Simulation summary

compound, symmetry, system, method, computed minimum direct band gap [eV], observed
cubic Na3SbSe4, I-43m, -, PBEsol, 0.859, -
SrBr2, "P63/mmc, No. 194", -, DSH, 4.980, -
Pb3CdTe4, R-3m, +2.4% biaxial strain in the (0001) plane, HSE12+SOC, 0.569, -
cubic ZrO2, -, -, HSEsol, 5.414, "ZrO2 (monoclinic, P21/c): smallest direct gap = 5.3 eV (electron energy loss spectroscopy)"